First-principles data

According to r²SCAN+D3(BJ), LaCaAsSe (R3m, rhombohedral) has a mean atomic volume of 27.9 Å³/atom. At the rMS-RPBEl level, Al5GaN4P2 (P3m1, trigonal) (under 3 GPa pressure) shows a mean atomic volume of 13.3 Å³/atom. As measured, unstrained PtS2 (P-3m1) has a volume of 18.26 Å³/atom (diffraction). According to LDA, 1T-PtS2 (P-3m1) (+1.5% biaxial strain in the (10-10) plane) has a mean atomic volume of 17.1 Å³/atom. As measured, unstrained RhTiAs (Pnma) has a volume of 14.88 Å³/atom (diffraction). According to HSE06, RhTiAs (F-43m, cubic) (+1% [111] uniaxial strain) has a mean atomic volume of 16.5 Å³/atom. According to HSE06, AgPd (Pmmn, orthorhombic) has a mean atomic volume of 16.2 Å³/atom. At the SOGGA level, TiTa2Ru (Immm) shows a mean atomic volume of 15.9 Å³/atom. At the PBEsol+U level, Cd3HgSTe3 (R3m, rhombohedral) shows a mean atomic volume of 31.9 Å³/atom. At the PET-OMAD-S (machine-learned potential) level, Zn3HgCdTe5 (Imm2, orthorhombic) shows a mean atomic volume of 30.5 Å³/atom. According to r2SCAN, HfW2N (P4/nmm) has a mean atomic volume of 13.9 Å³/atom. At the PET-OMat-S (machine-learned potential) level, Ba2PtAu (Amm2) shows a mean atomic volume of 32.6 Å³/atom. At the HSE06 level, Cu4FeS4 (I-42m, tetragonal) (+1% [001] uniaxial strain) shows a mean atomic volume of 17.3 Å³/atom. In experiments on Cu2O (Pn-3m), the volume is 12.96 Å³/atom (diffraction). According to rigid-ion Morse (force field), cuprite Cu2O has a mean atomic volume of 13.0 Å³/atom. At the PBEsol level, Ta2TiWSi4 (Pmm2) shows a mean atomic volume of 15.1 Å³/atom. At the CHGNet 0.3.0 (machine-learned potential) level, InCoMn2 (F-43m, cubic) ((111) in-plane biaxial strain of -0.5%) (remark: not the ground state) shows a mean atomic volume of 14.2 Å³/atom. According to r2SCAN, Ag2ZnCa3 (P4/mmm, tetragonal) has a mean atomic volume of 24.9 Å³/atom. At the r²SCAN0 level, SrGaInS4 (P4/nbm) shows a mean atomic volume of 24.7 Å³/atom. According to TM, La2Mg (Cmcm, orthorhombic) has a mean atomic volume of 32.7 Å³/atom. According to HISS, AlAgNi2 (Fmmm, orthorhombic) has a mean atomic volume of 12.7 Å³/atom. At the r²SCAN+SOC level, IrRu5CrTi (Amm2, orthorhombic) (under 12 GPa pressure) shows a mean atomic volume of 13.1 Å³/atom. According to HSE06, In4NiIr (P4/mmm, tetragonal) has a mean atomic volume of 20.5 Å³/atom. According to LDA+U, anti-ThCr2Si2-type BiEr2O2 (I4/mmm, tetragonal) has a mean atomic volume of 18.6 Å³/atom. At the PET-OMat-S (machine-learned potential) level, Ru2LaGeP (I4mm, tetragonal) shows a mean atomic volume of 18.1 Å³/atom. According to PBEsol, InCu2Ba2 (Immm, orthorhombic) has a mean atomic volume of 26.6 Å³/atom. At the optB88-vdW level, AlInN2 (P-4m2) (+2% uniaxial strain along [100]) shows a mean atomic volume of 13.2 Å³/atom. According to r²SCAN+D3(BJ)-ATM, AlGaO2 (Cc) has a mean atomic volume of 14.9 Å³/atom. According to HSE06, ZnCdSi2Sb2P2 (C2, monoclinic) has a mean atomic volume of 24.2 Å³/atom. At the r2SCAN level, chalcopyrite ZnSiAs2 (I-42d) (at 2 GPa) shows a mean atomic volume of 20.9 Å³/atom. According to r²SCAN+D3(BJ), BiCuSrSe3 (P21/m, monoclinic) has a mean atomic volume of 26.0 Å³/atom. At the HSE06 level, Hf3PbO8 (Immm) shows a mean atomic volume of 12.7 Å³/atom. According to PET-OMat-S (machine-learned potential), Cu2CdGeSeS3 (P1) has a mean atomic volume of 21.2 Å³/atom. At the PET-MAD-S 1.6 (machine-learned potential) level, VTa2CN2 (Cm, monoclinic) shows a mean atomic volume of 10.3 Å³/atom. According to PBEsol, Ag2ZnLu3Li3 (P-6, hexagonal) has a mean atomic volume of 20.0 Å³/atom.